DFT results

Q: What does DFT-PBE give for bcc iron?
A: The net magnetic moment is 2.09 μB per atom.
Experimentally, Fe (Im-3m) has a saturation moment per atom of 2.2 μB (bcc).

Q: What does SevenNet-l3i5 (machine-learned potential) give for Ga$_\text{Si}$ in ordered Sn$_{1.5}$Si$_{1.5}$N$_{4}$ (P$\bar{6}$) (1 in 6)?
A: The substitution energy is 2.39 eV.

Q: What does HSEsol give for a nanosheet of ordered PtSe$_{0.25}$S$_{1.25}$Te$_{0.5}$ (remark: doubtful)?
A: The electron affinity is 4.95 eV.

Q: What does DFT-PBEsol give for the (10$\bar{1}$0) facet of Nb$_{2}$CN (R$\bar{3}$m) (5.4 Å film)?
A: The work function is 4.28 eV.

Q: What does PBEsol+U give for the (11$\bar{2}$0) facet of titanium monoxide (P$\bar{6}$m2) (4.2 Å film)?
A: The work function is 3.57 eV.
When TiO (phase not stated) is measured, the work function is 4.7 eV (photoemission spectroscopy).

Task: estimate the DFT-PBE result for BaCaTi2O6 (P4/mmm).
Answer: energy of mixing from BaTiO3 and CaTiO3 in the Pm-3m structure 11.04 meV/atom

Task: estimate the PBE+D3(BJ) result for a nanosheet of Al$_{2}$InSe$_{2}$S (remark: doubtful).
Answer: electron affinity 3.78 eV

Q: What does DFT-r2SCAN give for the (1 0 0) facet of palladium nickel silicide (PdNiSi$_{2}$) (Pmn2$_{1}$) (10.2 Å film)?
A: The surface energy is 1.63 J/m².

Task: estimate the DFT-r2SCAN result for V$_\text{Sb}^{×}$ in Al$_{3}$AsSb$_{2}$ (Imm2) (30-atom cell, from the pure elements) (remark: doubtful: it includes the strain energy of another functional's geometry).
Answer: formation energy 3.70 eV

Q: What does DFT-r2SCAN give for H$_\text{i}^{×}$ in lanthanum gallium scandium oxide (LaGaSc$_{2}$O$_{6}$) (R3) (40-atom cell, from the pure elements) (remark: doubtful: it includes the strain energy of another functional's geometry)?
A: The formation energy is 2.71 eV.

Task: estimate the DFT-PBEsol result for the (11$\bar{2}$0) facet of Y-Ga compound YGa$_{2}$ (P6/mmm) (8.5 Å film).
Answer: work function 4.35 eV

Q: What does DFT-r2SCAN give for the (010) surface of HfTaNbC3 (Imm2) (4.5 Å film)?
A: The surface energy is 1.88 J/m².

Q: What does LAK give for a nanosheet of SnHf$_{2}$S$_{3}$Se$_{3}$ (Cm) (2 layers)?
A: The calculated smallest direct gap is 1.453 eV.

Task: estimate the DFT-PBEsol result for Co2TiSnO6 (R3).
Answer: net magnetic moment 0.60 μB per atom

Task: estimate the DFT-r2SCAN result for B$_\text{N}$ (next to 3 Hf and 3 Nb) in ordered Hf$_{0.75}$Zr$_{0.25}$NbN$_{2}$ (P$\bar{6}$m2) (1 in 16).
Answer: lattice constant a 6.138 Å, lattice constant c 5.525 Å, mean distance from the doped site to its 6 nearest neighbours 2.248 Å and change in volume per atom 0.981 %

Q: What does DFT-PBE give for monoclinic zirconia (P2$_{1}$/c)?
A: The calculated band gap is 3.69 eV.
Experimentally, it has a band gap of 5.5 eV.